DFT results

Compound, Space group, System, Functional, Remark, Result, observed
AlSnTe3 (aluminum tin telluride), P-31m, -, optB86b-vdW, -, formation energy -0.22 eV/atom, -
CsNbI6 (cesium niobium iodide), R-3m, -, r2SCAN, -, electron effective mass 0.59 m_e, -
In2Al2AsSb3, P-4m2, -, LDA, doubtful: the gap is so narrow that the bands may be crossed or inverted, calculated smallest direct gap 0.131 eV, -
In4GaP5 (indium gallium phosphide), R3m, -, rVV10, doubtful: it includes the strain energy of another functional's geometry, formation energy -0.22 eV/atom, -
SrPd5 intermetallic, P6/mmm, -, HSE06, -, volume 18.8 Å³/atom, volume 18.37 Å³/atom (diffraction)
Na2SnGeTe4, Fmm2, -, r2SCAN, -, electron effective mass 0.27 m_e, -
MoW3 intermetallic, P4/mmm, -, LDA, -, density of states within about 0.2 eV of the Fermi level 0.504 states/eV per atom; mean Fermi velocity 5.560 10⁵ m/s, -
rock-salt yttrium(III) nitride, Fm-3m, "+1.2% shear, axes [001] and [110]", MACE-MPA-0 (machine-learned potential), -, lowest optical phonon at the zone centre (negative if imaginary) 196.6 cm⁻¹, -
WMoPt2 intermetallic, P4/mmm, using the WMoRh2 cell parameters, HSE03, -, calculated band gap 0.00 eV, -
Sn3Ge2Si3, P3m1, 2 GPa, WC, -, density of states within about 0.2 eV of the Fermi level 0.182 states/eV per atom, -
AlNb2GaSb2 (aluminum niobium gallium antimonide), P-4m2, -, HSE06, -, bulk modulus 130 GPa, -
TiPdAl intermetallic, P63/mmc, -, HSE06, -, volume 15.1 Å³/atom, -
RbAgNa2SeS, Imm2, -, PBEsol, -, volume 25.4 Å³/atom, -
AgGaTe2O8, C2/m, -, MACE-MPA-0 (machine-learned potential), -, bulk modulus 36 GPa, -
MgCd4S2Se3, R3m, -4.5% axial strain along [0001] at fixed cross-section, r²SCAN+rVV10, -, "energy relative to the unstrained cell 15.20 meV/atom; uniaxial stress, positive in tension -4.095 GPa", -
Y2NiPtC (yttrium nickel platinum carbide), P4/mmm, -, HSE06, -, density of states within about 0.2 eV of the Fermi level 0.346 states/eV per atom; shear modulus (Hill average) 58.77 GPa; Young's modulus (Hill average) 152.6 GPa; elastic constant C11 225.0 GPa; elastic constant C12 65.17 GPa; elastic constant C13 63.58 GPa, -